{"formula": "Ru2IrNi2Al5", "sg": "P4mm", "case": "(110) surface, 6.3 Å film", "xc": "DFT (PBEsol)", "work function [eV]": 4.87}
{"formula": "HfMoN2", "sg": "P-6m2", "case": "(11-20) surface, 9.0 Å film", "xc": "DFT (PBE)", "work function [eV]": 2.80}
{"formula": "B20 NiSi(001) surface", "sg": "P213", "case": "8.9 Å film", "xc": "DFT (r2SCAN)", "work function [eV]": 4.80, "lab value": "NiSi (Pnma): work function = 4.84 eV"}
{"formula": "fcc Ag(111) surface", "case": "12.0 Å film", "xc": "DFT (PBE)", "work function [eV]": 4.49, "lab value": "work function = 4.72 eV (fcc, (111) face, photoelectric measurement)"}
{"formula": "Ge4P2BrCl", "case": "selenium-on-chlorine substitution in a sheet, 1 in 4", "xc": "DFT (PBEsol)", "remark": "doubtful", "work function [eV]": 5.38}
{"formula": "AlCu", "sg": "P4/mmm", "case": "(110) surface, 7.9 Å film", "xc": "DFT (PBEsol)", "work function [eV]": 4.47}
{"formula": "Li2CaSi", "sg": "P4/mmm", "case": "(110) surface, 7.5 Å film", "xc": "PW91", "work function [eV]": 3.11}
{"formula": "ordered W0.5Mo0.5N(11-20) surface", "sg": "P3m1", "case": "4.4 Å film", "xc": "DFT (PBE)", "work function [eV]": 3.64}
{"formula": "Hf3CN2(010) surface", "sg": "Immm", "case": "6.9 Å film", "xc": "revPBE", "work function [eV]": 2.35}
{"formula": "AgCu2 intermetallic", "sg": "P-3m1", "case": "(11-20) facet, 5.4 Å film", "xc": "DFT (PBEsol)", "work function [eV]": 4.40}
{"formula": "platinum cadmium antimonide PtCdSb3", "sg": "I4mm", "case": "two-dimensional (2D) nanosheet, 3 layers", "xc": "DFT (LDA)", "remark": "doubtful", "work function [eV]": 4.53}
{"formula": "epsilon-Au3In(100) surface", "case": "4.7 Å film", "xc": "DFT (PBE)", "work function [eV]": 4.61}
{"formula": "rocksalt ZrN(001) surface", "case": "20.5 Å film", "xc": "DFT (PBE)", "work function [eV]": 2.23, "lab value": "ZrN (Fm-3m): work function = 3.9 eV"}
{"formula": "L12 MnNi3(111) surface", "sg": "Pm-3m", "case": "4.0 Å film", "xc": "DFT (PBEsol)", "work function [eV]": 4.85}
{"formula": "Li2Sn5 intermetallic", "sg": "P4/mbm", "case": "(100) facet, 5.1 Å film", "xc": "DFT (PBE)", "work function [eV]": 3.65}
{"formula": "strontium cobalt arsenide SrCo2As2", "sg": "I4/mmm", "case": "(101) facet, 11.1 Å film", "xc": "DFT (r2SCAN)", "work function [eV]": 4.31}
{"formula": "FeCo3 intermetallic", "sg": "P4/mmm", "case": "(110) facet, 7.1 Å film", "xc": "DFT (PBE)", "work function [eV]": 4.53}
{"formula": "HfZrSeS3O2", "case": "arsenic-on-oxygen substitution (next to 1 S) in a sheet, under -2% of biaxial strain in its plane, 25% As", "xc": "DFT (PBE)", "remark": "doubtful", "work function [eV]": 5.05}
{"formula": "bct In(101) surface", "case": "16.2 Å film", "xc": "DFT (PBE)", "work function [eV]": 3.63, "lab value": "In (I4/mmm): work function = 4.2 eV (clean surface in vacuum)"}
{"formula": "delta-WN(11-20) surface", "sg": "P-6m2", "case": "8.5 Å film", "xc": "DFT (PBEsol)", "work function [eV]": 4.56, "lab value": "WN (phase not stated): work function = 5 eV (capacitor top electrode material)"}
{"formula": "MoSi2-type Ti2Zn", "sg": "I4/mmm", "case": "(001) surface, 5.4 Å film", "xc": "DFT (PBE)", "work function [eV]": 4.04}
{"formula": "Ni3Zn2Al intermetallic", "sg": "P4/mmm", "case": "(101) facet, 10.7 Å film", "xc": "DFT (PBE)", "work function [eV]": 4.24}
{"formula": "WMo2Ge4Si2(001) surface", "sg": "C2/m", "case": "18.7 Å film", "xc": "DFT (PBEsol)", "work function [eV]": 4.51}
{"formula": "Ga3NSb2(100) surface", "sg": "I-4m2", "case": "5.8 Å film", "xc": "DFT (PBEsol)", "work function [eV]": 4.55}
{"formula": "TiNbRuAl2 intermetallic", "sg": "I4mm", "case": "(110) facet, 6.5 Å film", "xc": "DFT (LDA)", "work function [eV]": 4.15}
{"formula": "zirconium tin telluride ZrSnTe4", "sg": "P2/m", "case": "two-dimensional (2D) nanosheet, 1 layer", "xc": "PBE+D3(BJ)", "work function [eV]": 5.15}
{"formula": "Ti2GaAl", "sg": "Pmmm", "case": "(110) surface, 4.6 Å film", "xc": "PBEsol+SOC", "work function [eV]": 4.41}
{"formula": "TiMo intermetallic", "sg": "Cmmm", "case": "(100) facet, 11.1 Å film", "xc": "DFT (r2SCAN)", "work function [eV]": 3.65}
{"formula": "niobium tungsten tin sulfide NbWSn2S8", "sg": "Cm", "case": "two-dimensional (2D) nanosheet, 2 layers", "xc": "PBE+D3(BJ)", "remark": "doubtful", "work function [eV]": 5.66}
{"formula": "copper telluride CuTe", "sg": "Fm-3m", "case": "(110) facet, 5.7 Å film", "xc": "DFT (r2SCAN)", "work function [eV]": 4.77}
{"formula": "tantalum germanide TaGe2", "sg": "P6222", "case": "(0001) facet, 13.6 Å film", "xc": "DFT (PBE)", "work function [eV]": 4.38}
{"formula": "orthorhombic NiGe(100) surface", "sg": "Pnma", "case": "10.7 Å film", "xc": "DFT (PBEsol)", "work function [eV]": 4.72}